crystal  symmetry  expt.  functional  result
AgNO2  C2  -  r2SCAN+rVV10  stiffness coefficient c46 7.1 GPa
Ta4VGe3  I4/mcm  -  DFT (r2SCAN)  stiffness coefficient c11 376 GPa; stiffness coefficient c12 141 GPa; stiffness coefficient c13 105 GPa; stiffness coefficient c33 368 GPa; stiffness coefficient c44 90.5 GPa; stiffness coefficient c66 124 GPa
FeB4  Immm  -  DFT (r2SCAN)  stiffness coefficient c11 553 GPa; stiffness coefficient c12 141 GPa; stiffness coefficient c13 120 GPa; stiffness coefficient c22 486 GPa; stiffness coefficient c23 48.8 GPa; stiffness coefficient c33 989 GPa
TiNb3Ge2C2  P3m1  -  DFT (r2SCAN)  stiffness coefficient c11 261 GPa; stiffness coefficient c12 155 GPa; stiffness coefficient c13 151 GPa; stiffness coefficient c33 290 GPa; stiffness coefficient c44 155 GPa; stiffness coefficient c14 3.0 GPa
Sc4Pd2CuAl  R-3m  -  DFT (r2SCAN)  stiffness coefficient c11 160 GPa; stiffness coefficient c12 85.8 GPa; stiffness coefficient c13 67.3 GPa; stiffness coefficient c33 171 GPa; stiffness coefficient c44 38.9 GPa; stiffness coefficient c14 -8.1 GPa
Bi4InCa2  I4/mmm  -  r2SCAN+rVV10  stiffness coefficient c11 84.2 GPa; stiffness coefficient c12 24.0 GPa; stiffness coefficient c13 31.1 GPa; stiffness coefficient c33 52.6 GPa; stiffness coefficient c44 15.4 GPa; stiffness coefficient c66 9.6 GPa
matlockite-type SrClF  P4/nmm  C11 93.8 GPa (ultrasonic and Brillouin scattering), C12 29.6 GPa (ultrasonic and Brillouin scattering), C33 76.8 GPa (ultrasonic and Brillouin scattering), C44 28.7 GPa (ultrasonic and Brillouin scattering), C66 31.5 GPa (ultrasonic and Brillouin scattering)  DFT (r2SCAN)  stiffness coefficient c11 94.6 GPa; stiffness coefficient c12 28.7 GPa; stiffness coefficient c13 41.9 GPa; stiffness coefficient c33 75.3 GPa; stiffness coefficient c44 29.7 GPa; stiffness coefficient c66 31.5 GPa
Nb6LuCl18  R-3  -  r2SCAN+rVV10  stiffness coefficient c11 44.8 GPa; stiffness coefficient c12 6.6 GPa; stiffness coefficient c13 14.5 GPa; stiffness coefficient c33 54.7 GPa; stiffness coefficient c44 21.1 GPa; stiffness coefficient c14 -7.3 GPa
PdTeS  C2/m  -  DFT (r2SCAN)  stiffness coefficient c11 52.9 GPa; stiffness coefficient c12 42.8 GPa; stiffness coefficient c13 30.0 GPa; stiffness coefficient c22 119 GPa; stiffness coefficient c23 28.1 GPa; stiffness coefficient c33 123 GPa
Mg2Ga2SeS4  P-3m1  -  r2SCAN+rVV10  stiffness coefficient c11 117 GPa; stiffness coefficient c12 41.7 GPa; stiffness coefficient c13 16.9 GPa; stiffness coefficient c33 60.0 GPa; stiffness coefficient c44 16.9 GPa; stiffness coefficient c14 1.3 GPa
CuInSe2  I-42m  -  r2SCAN+rVV10  stiffness coefficient c11 41.6 GPa; stiffness coefficient c12 33.3 GPa; stiffness coefficient c13 16.0 GPa; stiffness coefficient c33 36.9 GPa; stiffness coefficient c44 7.6 GPa; stiffness coefficient c66 36.8 GPa
AlInMgF6  P312  -  DFT (r2SCAN)  stiffness coefficient c11 90.8 GPa; stiffness coefficient c12 43.9 GPa; stiffness coefficient c13 25.3 GPa; stiffness coefficient c33 52.4 GPa; stiffness coefficient c44 10.4 GPa; stiffness coefficient c15 3.6 GPa
ZrCoSi  P4/nmm  -  DFT (r2SCAN)  stiffness coefficient c11 244 GPa; stiffness coefficient c12 113 GPa; stiffness coefficient c13 84.8 GPa; stiffness coefficient c33 292 GPa; stiffness coefficient c44 108 GPa; stiffness coefficient c66 169 GPa
Fe2Zr5  C2/c  -  DFT (r2SCAN)  stiffness coefficient c11 143 GPa; stiffness coefficient c12 66.2 GPa; stiffness coefficient c13 79.4 GPa; stiffness coefficient c22 135 GPa; stiffness coefficient c23 74.6 GPa; stiffness coefficient c33 133 GPa
Al2CaSr2As4  C2/m  -  r2SCAN+rVV10  stiffness coefficient c11 91.7 GPa; stiffness coefficient c12 21.9 GPa; stiffness coefficient c13 22.0 GPa; stiffness coefficient c22 119 GPa; stiffness coefficient c23 26.2 GPa; stiffness coefficient c33 99.6 GPa
Cu3RhLa2  Pmm2  -  DFT (r2SCAN)  stiffness coefficient c11 93.7 GPa; stiffness coefficient c12 56.8 GPa; stiffness coefficient c13 57.4 GPa; stiffness coefficient c22 112 GPa; stiffness coefficient c23 93.3 GPa; stiffness coefficient c33 123 GPa